compound  symmetry  case  theory  remark  theoretical energy gap [eV]  measured
trigonal BaVSbO6  P312, no. 149  -  HSE06 hybrid DFT  -  3.07  -
cubic antiperovskite Sr3GeO  Pm-3m, no. 221  -  HSE06 hybrid DFT  -  0.24  -
tetragonal Rb2VF4  I4/mmm, no. 139  +1% (001) biaxial strain  LC-ωPBE  -  8.95  -
monoclinic SrMoO3  C2/m, no. 12  -  HSE06 hybrid DFT  doubtful  0.00  -
monoclinic K2TeO3  Cc, no. 9  -  HISS  -  4.99  -
Be2SnPbPAs3  P1  -  r2SCAN+D3(BJ)  -  0.23  -
hexagonal Ta3Ti3Ge2Si  P-62m, no. 189  -  r2SCAN+D3(BJ)+SOC  -  0.00  -
rhombohedral YAl2CNO  R-3m, no. 166  at the lattice parameters of ScAl2CNO  HISS  -  1.12  -
rhombohedral In2Al3P4As  R3m, no. 160  -  MN15-L  -  0.88  -
tetragonal BaNi2P2  I4/mmm, no. 139  +2.4% (001) biaxial strain  HSE12  -  0.00  unstrained BaNi2P2 (I4/mmm): band gap = 0 eV (a metal, no gap)
monoclinic Cd3PFI2  Pm, no. 6  -  HSE06 hybrid DFT  -  1.57  -
tetragonal TiRuCu  I4mm, no. 107  -  HSE06 hybrid DFT  -  0.00  -